Computed values

[SOGGA] Ga₃GdPd₂ in P6/mmm: magnetic moment = 1.17 μB per atom
[PBEsol+SOC] Co2PtNi3 in Amm2: magnetic moment = 0.96 μB per atom
[DFT (PBEsol)] CoPdNi3 in R3m, (11-20) surface, 6.3 Å film: magnetic moment = 0.84 μB per atom
[PBEsol+SOC] BCo₆Hf₂ (111) in Fm3̄m, 4.3 Å film: magnetic moment = 0.55 μB per atom
[DFT (r2SCAN)] Co₂Mo₂W (100) in I4mm, 10.8 Å film: magnetic moment = 0.52 μB per atom
[hybrid DFT (HSE06)] O₄TiV in I4₁md: magnetic moment = 0.17 μB per atom
[WC] Mn3Ga in Pm-3m: magnetic moment = 1.05 μB per atom; vs measured: Mn3Ga (D0_22, I4/mmm): saturation moment per atom = 0.1 μB
[hybrid DFT (HSE06)] Cr₅MgSe₂Te₆ in R3m: magnetic moment = 1.14 μB per atom
[hybrid DFT (HSE06)] AlCoRhZn (110) in F4̄3m, 6.2 Å film: magnetic moment = 0.41 μB per atom
[DFT (LDA)] Co₃Cu₃Ta₂ (010) in Cm, 3.6 Å film: magnetic moment = 0.18 μB per atom
[vdW-DF-C09] Ir₂MnRu₃ in P2/m: magnetic moment = 0.21 μB per atom
[DFT (r2SCAN)] HfO₆Pb₂Ru (100) in I4/m, 5.6 Å film (remark: doubtful: the run may have ended in a false, metastable or unconverged electronic or spin state): magnetic moment = 0.00 μB per atom
[HSE03] silver chromium thiophosphate in P2/c, atomically thin sheet, 2 layers (remark: not the ground state): magnetic moment = 0.30 μB per atom
[hybrid DFT (HSE06)] O₄VW in Pbcn (remark: not the ground state): magnetic moment = 0.50 μB per atom
[r²SCAN+D3(BJ)] Ag₂Br₆Ru in R3̄, atomically thin sheet, 2 layers: magnetic moment = 0.22 μB per atom
[HISS] GeMn₃ (101̄1) in P6₃/mmc, 15.0 Å film: magnetic moment = 2.74 μB per atom
[DFT (r2SCAN)] BaCaRuAlO6 in F-43m (remark: not the ground state): magnetic moment = 0.30 μB per atom
[DFT (PBEsol)] ordered Hf₀.₈Zr₀.₂Co (110) in P4/mmm, 6.6 Å film (remark: doubtful): magnetic moment = 0.00 μB per atom
[DFT (LDA)] HfMn₂Nb (110) in P4/mmm, 8.7 Å film: magnetic moment = 0.39 μB per atom
[DFT (r2SCAN)] Al₆Co₂Ni₃Pt (100) in P2/m, 18.3 Å film: magnetic moment = 0.17 μB per atom
[HSE12s] Cr₂Rh₃Zn in P4/mmm: magnetic moment = 1.06 μB per atom
[LDA (VWN)] MnTe2 in P-3m1: magnetic moment = 1.02 μB per atom
[hybrid DFT (HSE06)] AgCo (112̄0) in P3m1, 8.1 Å film (remark: doubtful: the cells may be in different spin or electronic states, so their differences needn't come from the stated change): magnetic moment = 1.03 μB per atom
[hybrid DFT (HSE06)] Fe₂Ir₅Ni₂, slab model of the (001) surface, about 11 Å thick (on the ordered crystal's own axes), with Ru for the outermost Fe: magnetic moment = 0.80 μB per atom
[MGGAC] FeHf₄ (100) in I4/m, 3.8 Å film: magnetic moment = 0.29 μB per atom
[r²SCAN+SOC] Br₂Cl₄Cs₂Ir (100) in I4/mmm, 3.7 Å film (remark: doubtful): magnetic moment = 0.01 μB per atom
[TM] Ba₃Fe₂O₉Pb in P3̄m1: magnetic moment = 0.53 μB per atom
[hybrid DFT (HSE06)] Ni₂Pt (010) in C2/m, 3.7 Å film (remark: doubtful: the run may have ended in a false, metastable or unconverged electronic or spin state): magnetic moment = 0.80 μB per atom
[DFT (r2SCAN)] DyNiIn2 in Cmcm: magnetic moment = 1.25 μB per atom
[DFT (r2SCAN)] hexagonal InNi₃ (101̄0), 13.7 Å film: magnetic moment = 0.24 μB per atom
[DFT (PBEsol)] AgMn₂Pd₆ (100) in C2/m, 16.4 Å film (remark: not the ground state): magnetic moment = 1.05 μB per atom
[r²SCAN+rVV10] Gd2Co7-type La₂Ni₇: magnetic moment = 0.15 μB per atom; vs measured: La2Ni7 (P63/mmc): saturation moment per atom = 0.08556 μB (in a saturating field, 4.2 K, magnetisation extrapolated from high field)